## Rb2CuVS4 [Fddd]
DFT (PBE) results
lattice constant a: 5.453 Å
lattice constant b: 13.671 Å
lattice constant c: 24.019 Å
measured: a = 5.448, b = 13.31, c = 23.431 Å (X-ray diffraction, on the paper's own axes)

## LaV2Al20 [Fd-3m]
BEEF-vdW results
lattice constant a: 14.564 Å
measured: a = 14.622 Å (diffraction)

## ReCl3 [R-3m]
DFT-LDA results
lattice constant a: 9.993 Å
lattice constant c: 20.378 Å
measured: a = 10.33, c = 20.36 Å (single crystal, high-temperature form, hexagonal axes, X-ray diffraction)

## GdFeO3 [Pnma]
optB88-vdW results
lattice constant a: 5.667 Å
lattice constant b: 7.653 Å
lattice constant c: 5.335 Å
measured: a = 5.578 Å (powder XRD, on the paper's own axes)

## beta-Mo2N
r2SCANh results
lattice constant a: 4.240 Å
lattice constant c: 7.903 Å
measured: a = 4.21, c = 8.06 Å (tetragonal)

## D024 TiNi3
HSEsol results
lattice constant a: 4.988 Å
lattice constant c: 8.163 Å
measured: a = 5.09, c = 8.29 Å (DO24)

## shandite-type Co3Sn2S2
optB86b-vdW results
lattice constant a: 5.345 Å
lattice constant c: 13.068 Å
measured: a = 5.364, c = 13.166 Å (298 K, neutron powder diffraction)

## SrFe2As2 [I4/mmm]
BEEF-vdW results
lattice constant a: 3.988 Å
lattice constant c: 12.379 Å
measured: a = 3.926, c = 12.375 Å (tetragonal ThCr2Si2 type, powder X-ray diffraction)